Calculated properties

crystal, symmetry, system, theory, remark, result, experiment
SrHfNi2Sb2, "R3m, rhombohedral", -, BLYP, -, density of states N(E) averaged over approximately EF ± 0.2 eV 0.247 states/eV per atom, -
GeS2, -, ultrathin sheet, HSEsol, -, ionization energy 6.35 eV, -
GaSbI, P-3m1, -, PBE+D3(BJ), -, density of states N(E) averaged over approximately EF ± 0.2 eV 0.393 states/eV per atom, -
ThB6, "Pm-3m, cubic", "+1.6% biaxial strain parallel to (001), zero out-of-plane strain", MACE-MPA-0 (machine-learned potential), -, energy relative to the unstrained structure 7.743 meV per atom; direction-averaged in-plane stress σip (positive for tension) 7.518 GPa, -
Nowotny–Juza LiZnP, -, -, PBEsol, -, modulus of rigidity (Hill average) 55.53 GPa; elastic modulus C44 60.40 GPa; polycrystalline transverse sound velocity 3.837 km/s, -
SnCdO2, -, sheet, r²SCAN, without LO-TO splitting, highest phonon wavenumber at q = 0 (without LO–TO splitting) 540 cm^-1, -
gamma-P3N5, -, -1.2% isotropic strain within the (001) plane, LDA, -, CBM effective mass 0.94 m_0, -
MgAgCdSn, "F-43m, cubic", -, PET-OMAD-S (machine-learned potential), -, elastic modulus C11 44.10 GPa; elastic modulus C12 69.18 GPa; elastic modulus C44 3.86 GPa, -
Fe2PSe5, Imma, -, PBEsol, -, density of states N(E) averaged over approximately EF ± 0.4 eV 0.842 states/eV per atom, -
Al4Te2SeS, P3m1, -, GW (G₀W₀@PBEsol), -, computed electronic band gap 1.58 eV, -
Al4TeSe2S, P3m1, -, LDA, -, CBM effective mass 0.65 m_0, -
Sr2HfSnO6, "P4/mmm, tetragonal", -, PBEsol, -, atomic volume 13.6 Å^3/atom, -
TiMoAl4, "Amm2, orthorhombic", -, PET-OMAD-S (machine-learned potential), -, atomic volume 15.3 Å^3/atom, -
SrCa3Zn2N4, Amm2, +0.75% biaxial strain in the (001) plane, SevenNet-0 (machine-learned potential), -, energy relative to the unstrained structure 0.737 meV per atom; direction-averaged in-plane stress σip (positive for tension) 0.904 GPa, -
ordered Cd0.5Zn0.5O, "R3m, rhombohedral", "+2% biaxial strain parallel to (0001), zero out-of-plane strain", PET-OMat-S (machine-learned potential), -, minimum optical phonon frequency ω_min at the Γ point (imaginary modes negative) 71.18 cm^-1, -
face-centered tetragonal In, -, -, PBE+D3(BJ), -, atomic volume 26.4 Å^3/atom, volume = 26.02 Å³/atom (diffraction)